Calculated properties

cubic AlLaO3, +2% biaxial strain in the (001) plane, other dimensions held by GW (G0W0 from PBE) → theoretical band gap 4.46 eV; vs experiment: unstrained AlLaO3 (R-3c): band gap = 5.6 eV (single crystal, optical measurement)
BaO12Sr3Zr4 (space group Amm2) by BLYP → theoretical band gap 3.50 eV
Br2I2K2Te (space group Amm2) by PBEsol → theoretical band gap 1.39 eV
Ba3Cu (space group Cmmm) by HSE06 → theoretical band gap 0.00 eV
scheelite-type BaO4W (space group I4_1/a) by GW (G0W0 from r²SCAN) → theoretical band gap 7.24 eV
B2Fe3Ho (space group P6/mmm) by HISS → theoretical band gap 0.00 eV
OsPd6Zn (space group P4/mmm) by PBEsol → theoretical band gap 0.00 eV
CdPb3S4 (space group Pmn2_1) by PBEsol (remark: doubtful: the gap is so narrow that the bands may be crossed or inverted) → theoretical band gap 0.14 eV